DFT results

HSE06 hybrid DFT gives B substituting for Si in Zn2GeSiP4 (I-4) (1 in 4) a theoretical widest band gap in the vicinity of the Fermi level of 1.785 eV and a theoretical energy of the lowest unoccupied state relative to the highest occupied state of 0.000 eV.

rSCAN predicts that B replacing C (site 4 of 6) in PbSi2C3 (P3m1, #156) (x_B = 5.56%) has a theoretical widest band gap in the vicinity of the Fermi level of 0.694 eV and a theoretical energy of the lowest unoccupied state relative to the highest occupied state of 0.000 eV.

DFT (PBEsol) predicts that W replacing Si in Cu2ZnSiS4 (Pmn21, #31) (1 of 4 replaced) (remark: doubtful) has a theoretical widest band gap in the vicinity of the Fermi level of 0.441 eV. Measurements on undoped Cu2ZnSiS4 (wurtz-stannite, Pmn21) find a band gap of 2.99 eV (indirect, E perpendicular to c, extrapolated to 0 K).

DFT (PBEsol) gives a neutral Zn antisite on the Ti site in ZnTiN2 (I-42d, #122) (simulation box of 40 atoms) a theoretical widest band gap in the vicinity of the Fermi level of 1.791 eV and a theoretical energy of the lowest unoccupied state relative to the highest occupied state of 0.000 eV.

DFT (PBEsol) gives Li2Nb2Se3S (P3m1, #156) a theoretical widest band gap in the vicinity of the Fermi level of 0.569 eV and a theoretical energy of the lowest unoccupied state relative to the highest occupied state of 0.569 eV.

r2SCAN+D3(BJ) predicts that CdSnPSb (P1) has a theoretical widest band gap in the vicinity of the Fermi level of 0.239 eV and a theoretical energy of the lowest unoccupied state relative to the highest occupied state of 0.239 eV.

DFT (PBEsol) gives a neutral missing Se atom in Tl3AsSe3 (R3m, #160) (simulation box of 28 atoms) (remark: doubtful) a theoretical widest band gap in the vicinity of the Fermi level of 0.232 eV. In experiments on undoped Tl3AsSe3 (R3m), the band gap is 1.3 eV.

r2SCAN meta-GGA gives Sn replacing As (9-fold site) in CsRb3Cu2As2 (Pm, #6) (x_Sn = 25%) (remark: doubtful) a theoretical widest band gap in the vicinity of the Fermi level of 0.777 eV.

r2SCAN+SOC gives In7P6As (Cm) a theoretical widest band gap in the vicinity of the Fermi level of 0.838 eV and a theoretical energy of the lowest unoccupied state relative to the highest occupied state of 0.838 eV.

HSE06 hybrid DFT gives a neutral Zn-on-Cd antisite (site 2 of 2) in MgCd2ZnS4 (I-4) (32-atom cell) a theoretical widest band gap in the vicinity of the Fermi level of 2.932 eV and a theoretical energy of the lowest unoccupied state relative to the highest occupied state of 2.932 eV.

HSE06 hybrid DFT gives Mg2CdZn2O5 (C2, #5) a theoretical widest band gap in the vicinity of the Fermi level of 2.910 eV and a theoretical energy of the lowest unoccupied state relative to the highest occupied state of 2.910 eV.

HSE06 hybrid DFT gives Al5NP4 (I-4, #82) a theoretical widest band gap in the vicinity of the Fermi level of 2.220 eV and a theoretical energy of the lowest unoccupied state relative to the highest occupied state of 2.220 eV.

DSH gives Sb substituting for Si in Cu2CdSiSe2Te2 (C2) (1 in 5) (remark: doubtful) a theoretical widest band gap in the vicinity of the Fermi level of 0.492 eV, a theoretical energy of the lowest unoccupied state relative to the highest occupied state of 0.492 eV and a total magnetic moment per cell of 1 Bohr magnetons.

HSE06+D3(BJ) predicts that Al substituting for Ga (site 3 of 4) in Ga4SeS3 (P-6m2) (1 in 32) has a theoretical widest band gap in the vicinity of the Fermi level of 2.206 eV and a theoretical energy of the lowest unoccupied state relative to the highest occupied state of 2.206 eV.

HSE06 hybrid DFT gives a neutral N interstitial defect in YSiO (R-3m, #166) (simulation box of 24 atoms) a theoretical widest band gap in the vicinity of the Fermi level of 0.443 eV and a theoretical energy of the lowest unoccupied state relative to the highest occupied state of 0.000 eV.

HSE06 hybrid DFT predicts that Sc replacing Mo in CaMoO4 (C2/c, #15) (1 of 4 replaced) has a theoretical widest band gap in the vicinity of the Fermi level of 2.234 eV, a theoretical energy of the lowest unoccupied state relative to the highest occupied state of 0.662 eV, a total magnetic moment per cell of 3 Bohr magnetons and a largest on-site spin moment of 0.801 Bohr magnetons. When undoped CaMoO4 (tetragonal scheelite, I41/a) is measured, the band gap is 3.79 eV (powder, UV-vis diffuse reflectance).